Formula; Space group; Case; Functional; Result; experiment
orthorhombic Cr4Fe2AlGa; Pmmn; -; r2SCAN; "unit cell dimension a 2.857 Å; b-axis lattice constant 3.892 Å; lattice parameter c 16.35 Å; theoretical density 7.608 g/cm3; average nearest-neighbor distance ⟨d_NN⟩ 2.416 Å; shortest Ga–neighbor distance in the first coordination shell 2.414 Å"; -
orthorhombic C2HCl5; Pnma; +0.8% [001] uniaxial strain; r2SCAN+D3(BJ); "unit cell dimension a 10.36 Å; b-axis lattice constant 10.53 Å; lattice parameter c 6.238 Å; theoretical density 1.974 g/cm3; average nearest-neighbor distance ⟨d_NN⟩ 1.573 Å; shortest Cl–neighbor distance in the first coordination shell 1.767 Å"; -
CrB-type ScSi; -; under an applied pressure of 2 GPa; r2SCAN; "unit cell dimension a 3.975 Å; b-axis lattice constant 9.846 Å; lattice parameter c 3.641 Å; theoretical density 3.405 g/cm3; average nearest-neighbor distance ⟨d_NN⟩ 2.586 Å; shortest Sc–neighbor distance in the first coordination shell 2.756 Å"; "ScSi (Cmcm): a = 3.988, b = 9.882, c = 3.659 Å (powder, experimental cell quoted from ICSD 42946, on the paper's own axes); ScSi (CrB type, Cmcm) at ambient pressure: density 3.36 g/cm³"
monoclinic C6Cl2N2S4; P21/c; ε_biax = +1.2% in the (001) plane; HSE06+D3; "unit cell dimension a 4.032 Å; b-axis lattice constant 8.225 Å; lattice parameter c 15.43 Å; theoretical density 1.950 g/cm3; average nearest-neighbor distance ⟨d_NN⟩ 1.480 Å; shortest Cl–neighbor distance in the first coordination shell 1.702 Å"; C6Cl2N2S4 (P21/c): a = 3.85, b = 7.958, c = 15.528 Å (293 K, X-ray diffraction, on the paper's own axes)
C4H5N3O2; P1; at 2 GPa; r2SCAN+D3(BJ); "unit cell dimension a 3.596 Å; b-axis lattice constant 5.492 Å; lattice parameter c 6.137 Å; theoretical density 1.794 g/cm3; average nearest-neighbor distance ⟨d_NN⟩ 1.169 Å; shortest N–neighbor distance in the first coordination shell 1.231 Å"; C4H5N3O2 (P1): a = 3.898, b = 5.723, c = 6.267 Å (single crystal, 104.8 K, single-crystal X-ray diffraction, on the paper's own axes)
trigonal Cu2Al3; P-3m1; -; r2SCAN; "unit cell dimension a 4.098 Å; lattice parameter c 4.990 Å; theoretical density 4.759 g/cm3; average nearest-neighbor distance ⟨d_NN⟩ 2.456 Å; shortest Cu–neighbor distance in the first coordination shell 2.446 Å; first-shell Cu bond distance (max.) 2.853 Å"; a = 4.106, c = 5.094 Å (powder)
monoclinic Y2OS2; P21/c; -; HSE06; "unit cell dimension a 8.256 Å; b-axis lattice constant 6.868 Å; lattice parameter c 6.844 Å; theoretical density 4.475 g/cm3; average nearest-neighbor distance ⟨d_NN⟩ 2.445 Å; conventional unit-cell parameter β 99.42 deg"; a = 8.255, b = 6.885, c = 6.853 Å (293 K, X-ray diffraction, on the paper's own axes)
orthorhombic SbNS2Cl6; Immm; under an applied pressure of 6 GPa; HSE06+D3; "unit cell dimension a 6.622 Å; b-axis lattice constant 7.479 Å; lattice parameter c 8.485 Å; theoretical density 3.261 g/cm3; average nearest-neighbor distance ⟨d_NN⟩ 2.081 Å; shortest Sb–neighbor distance in the first coordination shell 2.323 Å"; SbNS2Cl6 (Immm): a = 7.07, b = 7.976, c = 9.299 Å (diffraction, on the paper's own axes)